[r²SCAN+rVV10] tetragonal Li₂SnBi in #123: density = 6.41 g/cm³, energy above competing phases = 63 meV/atom, cohesive energy = 2.67 eV/atom, states at Fermi level = 0.32 per eV per atom
[PBEsol with the coupling to phonons] La5Mg in R32: Sommerfeld coefficient γ = 33.63 mJ/(mol K²)
[r²SCAN] trigonal Li₂Si₃B₂O₁₀ in #152: volume = 10 Å³ per atom
[HSE06] InGa2S3 in Cm: volume = 26 Å³ per atom
[HSE06] triclinic RbVMoO₆ in #1: theoretical least direct gap = 3.71 eV, density = 3.98 g/cm³
[DD-r²SCANH with spin-orbit coupling] cubic LuHO in #216: theoretical band gap = 5.8 eV
[r²SCAN] Ca3LuPd4 in Im-3m: density = 7.15 g/cm³, energy above competing phases = 32 meV/atom, cohesive energy = 4.09 eV/atom, states at Fermi level = 0.29 per eV per atom
[r²SCAN] rhombohedral RbMg₂GaF₆ in #160 (remark: without LO-TO splitting): highest zone-center phonon frequency = 476 cm⁻¹
[GGA-PBEsol] orthorhombic Ti₂Nb₂CuGe in #22: density = 7.34 g/cm³, states at Fermi level = 1.09 per eV per atom
[HSE06] InAlO2 in P213: formation energy = -2.1 eV per atom
[r²SCAN, of the electrons alone, at long wavelengths] ScBO3 in C2/c: refractive index = 1.956, birefringence = 0.024 [experiment: ScBO3 (R-3c): refractive index 1.872 (at 589 nm, greatest principal value, handbook value in mineralogists' notation)]
[HSE06] trigonal ordered Ga₀.₅Al₀.₅N in #156: theoretical band gap = 4.3 eV
[an independent-particle absorption spectrum (r²SCAN, shifted to HSE06's gap)] NaCN phase III, gap: HSE06, wavelength: 589, thickness: 500: theoretical height of the onset of absorption above the band gap = 0.25 eV, spread of the onset of absorption between polarisations = 0.19 eV, absorption coefficient at 589 nm = 0.00 per μm, limiting solar efficiency of a film 500 nm thick = 0.0 %, Abbe number = 48.1
[PBEsol, at 300 K with vibrations] orthorhombic ErCuP₂ in #62: volume at 300 K with vibrations by PBEsol = 16.17 Å³ per atom
[r²SCAN] Li3MgB4 in P-6m2: density = 1.51 g/cm³, energy above competing phases = 68 meV/atom, cohesive energy = 4.04 eV/atom, states at Fermi level = 0.26 per eV per atom
[r²SCAN] ScMgIn in P-62m: formation energy = -0.4 eV per atom
[GGA-PBEsol] hexagonal NaAu in #194: volume = 21 Å³ per atom
[r²SCAN] Mg2NiGeO5 in Cm: formation energy = -2.1 eV per atom
[r²SCAN] monoclinic La₅YF₁₈ in #5: net magnetic moment = 0.0 μB per atom
[r²SCAN+rVV10, averaged at 300 K] MgGe3Te4 in R3m: mean hole mass = 0.14 mₑ
[GGA-PBEsol] tetragonal Ba₃Nb₂O₇ in #139, wavelength: 633, thickness: 200: contrast of the reflectance between polarisations at 633 nm = 0 points
[HSE06] monoclinic KGaSe₂ in #15: theoretical least direct gap = 3.43 eV
[HSE06] trigonal SbSeBr in #156: theoretical band gap = 1.3 eV [experiment: SbSeBr (SbSI type, Pnma): band gap 1.84 eV]
[r²SCAN] orthorhombic MgPdGeO₄ in #74: density = 5.61 g/cm³, energy above competing phases = 183 meV/atom, cohesive energy = 4.67 eV/atom
[linear response in PBEsol] tetragonal Ba₂CuS₂Cl₂ in #139: electron-phonon coupling λ = 0.31
[DD-r²SCANH with spin-orbit coupling] LiSbS2 in Fdd2: excess of the least direct gap over the band gap by DD-r2SCANH = 0.13 eV
[r²SCAN+rVV10] monoclinic CuZnSn₃P₅ in #4: formation energy = -0.2 eV per atom
[Boltzmann equation in PET-MAD, on a structure that the potential relaxed and DFT didn't] orthorhombic Ca₂HgF₆ in #71, temperature: 300: mean lattice thermal conductivity at 300 K by the Boltzmann equation in a learned potential = 2.99 W/(m K), lattice thermal conductivity in its best direction at 300 K by the Boltzmann equation in a learned potential = 3.37 W/(m K), lattice thermal conductivity in its worst direction at 300 K by the Boltzmann equation in a learned potential = 2.55 W/(m K), ratio of the best direction's lattice thermal conductivity to the worst's at 300 K by the Boltzmann equation in a learned potential = 1.32, mean lattice thermal conductivity with one isotope of each element at 300 K by the Boltzmann equation in a learned potential = 3.00 W/(m K), mean width of the phonons, as a share of their frequency, at 300 K by the Boltzmann equation in a learned potential = 5.7 %
[r²SCAN] tetragonal GeS₂ in #137, gap: HSE06, wavelength: 589, thickness: 500: theoretical Kane energy of the transition across the least direct gap = 1.28 eV
[HSE06] Ca2H3Br in P-3m1: theoretical band gap = 2.6 eV
[PBEsol with the coupling to phonons] orthorhombic LaIrAlSi in #63: Sommerfeld coefficient γ = 10.89 mJ/(mol K²)
[GGA-PBEsol] cubic Nb₃Sn: logarithmic mean energy of the phonons that couple = 13.9 meV, London penetration depth without defects = 91 nm, coherence length without defects = 5 nm, spread of the superconducting gap over the Fermi surface = 41 %, product of λ and the phonons' mean square energy = 456 meV²